Calculated properties

* LiCdBS₃ (Cc, no. 9): r²SCAN+rVV10 net moment 0.00 μB/atom
* rock-salt cobalt monoxide (Fm-3m, no. 225), transition: Néel: r²SCAN+U fit to orders mean-field Néel temperature by the fit to orders 351 K, Curie-Weiss temperature by the fit to orders -198 K, magnon bandwidth by the fit to orders 68 meV, magnon speed by the fit to orders 19.7 km/s; vs measured: Curie-Weiss temperature = -330 K (MgO type)
* AlGeTaO₆ (P4₂nm, no. 102): DFT-HSE06 calculated band gap 3.79 eV
* WCo₆Ga (Fm-3m, no. 225): DFT-r2SCAN bulk modulus 200 GPa
* Sm₂O₂(O₂) (C2/m, no. 12): DFT-HSE06 (remark: 4f levels left out) calculated band gap 5.40 eV
* Nb₃CN (Fddd, no. 70): DFT-r2SCAN net moment 0.00 μB/atom
* stibnite (antimony sulfide): r²SCAN+rVV10 bulk modulus 29 GPa; vs measured: bulk modulus = 27.2 GPa (300 K, synchrotron powder XRD)
* In₃AsSe₃ (Cm, no. 8): r²SCAN+rVV10 bulk modulus 33 GPa
* cubic strontium manganite: r²SCAN+U with independent particles and r²SCAN+U's gap, at long wavelengths long-wave birefringence by independent particles 0.001, long-wave refractive index by independent particles 2.96
* ZnGa₂SiN₄ (I-4, no. 82), (110)-oriented surface: DFT-r2SCAN surface energy 3.21 J/m2
* Ca₃CdO (Pm-3m, no. 221): DFT-PBEsol net moment 0.00 μB/atom
* PtIrTeSe3 (Pnma): DFT-r2SCAN energy of formation -0.41 eV/atom
* Li2Ti3Pt2AuAl3 (Imm2): DFT-HSE06 energy of formation -0.83 eV/atom
* Ba₃GaN₃ (P6₃/m, no. 176), temperature: 300: DFT-r2SCAN lattice thermal conductivity in its best direction at 300 K by the Boltzmann equation in r2SCAN 3.25 W/(m K), mean lattice thermal conductivity with one isotope of each element at 300 K by the Boltzmann equation in r2SCAN 2.30 W/(m K), share of the heat-carrying phonons' scattering that is by four-phonon collisions at 300 K by the Boltzmann equation in r2SCAN 11.6 %, free path beyond which half of the heat is carried at 300 K by the Boltzmann equation in r2SCAN 22.2 nm, lattice thermal conductivity along a at 300 K by the Boltzmann equation in r2SCAN 1.82 W/(m K), lattice thermal conductivity along b at 300 K by the Boltzmann equation in r2SCAN 1.82 W/(m K)
* InNbO₃ (R-3, no. 148): r²SCAN+rVV10 net moment 0.00 μB/atom
* NbRhGe (P-62m, no. 189): Boltzmann equation in r²SCAN+rVV10 (remark: without scattering by electrons; metallic, and in good metals electrons carry most of the heat; the lattice part leaves out scattering by electrons, so may be too high) ratio of the best direction's lattice thermal conductivity to the worst's at 300 K by the Boltzmann equation in r2SCAN 1.42, lattice thermal conductivity in its worst direction at 300 K by the Boltzmann equation in r2SCAN 4.10 W/(m K), mean lattice thermal conductivity at 300 K by the Boltzmann equation in r2SCAN 4.67 W/(m K), mean lattice thermal conductivity in r2SCAN with dispersion forces at 300 K in grains of 20 nm 2.23 W/(m K)
* strontium stannate (R-3, no. 148): r²SCAN+rVV10 density 5.79 g/cm³, energy above competing phases 77 meV/atom, cohesive energy 5.25 eV/atom; vs measured: SrSnO3 (perovskite, Pnma): density = 6.434 g/cm³ (from unit-cell volume)
* pseudobrookite-type Sc₂TiO₅, (100)-oriented surface: DFT-r2SCAN surface energy 0.96 J/m2
* Cu6Ge19O32 (P2/m): DFT-r2SCAN density 6.52 g/cm³, energy above competing phases 59 meV/atom, cohesive energy 4.77 eV/atom, states at Fermi level 0.07 per eV per atom
* ZnCoS2 (Pmc21): Boltzmann equation in r²SCAN+rVV10 share of the lattice thermal conductivity that is tunnelling between modes at 300 K by the Boltzmann equation in r2SCAN 0.34 %, mean width of the phonons, as a share of their frequency, at 300 K by the Boltzmann equation in r2SCAN 1.25 %
* LiBe₆ (R-3, no. 148), spin-orbit: if heavy: isotropic Eliashberg theory in r²SCAN superconducting temperature by isotropic Eliashberg theory 0.5 K
* Li₁₁Ni₅Ge₄O₁₇F₃ (P-1, no. 2): DFT-r2SCAN density 4.85 g/cm³, energy above competing phases 56 meV/atom, cohesive energy 4.67 eV/atom
* ZrSi2-type hafnium disilicide, (131)-oriented surface: DFT-r2SCAN work function 4.40 eV; vs measured: HfSi2 (Cmcm): work function = 4.51 eV (298 K)
* WMo₃S₈ (R3m, no. 160): HSE06+D3 calculated least direct gap 2.18 eV, density 6.06 g/cm³, energy above competing phases 0 meV/atom
* Sr₂SiSb₄ (I-42d, no. 122): DFT-r2SCAN net moment 0.00 μB/atom
* Mg3CdSb8 (C222): r²SCAN+rVV10 net moment 0.00 μB/atom
* Cs₂Co₃NbS₄ (C222, no. 21): DFT-r2SCAN energy of formation -0.84 eV/atom
* B2 ZrCu: G0W0 from r²SCAN lifetime of electrons at 2 eV by G0W0 4.2 fs, inelastic mean free path of electrons at 2 eV by G0W0 2.2 nm, inelastic mean free path of electrons at 5 eV by G0W0 0.7 nm, lifetime of holes at 2 eV by G0W0 4.7 fs, inelastic mean free path of holes at 2 eV by G0W0 2.1 nm
* LaNdRhIrO₆ (R3, no. 146): DFT-r2SCAN (remark: 4f moments left out) net moment 0.00 μB/atom
* half-Heusler HfPdSn: DFT-r2SCAN net moment 0.00 μB/atom
* RbZnTiOF₅ (Imma, no. 74): PBE0 volume 15.3 Å³/atom
* AgSi2P3 (Cmc21): HSEsol, of the electrons alone, at long wavelengths birefringence 0.134, refractive index 3.325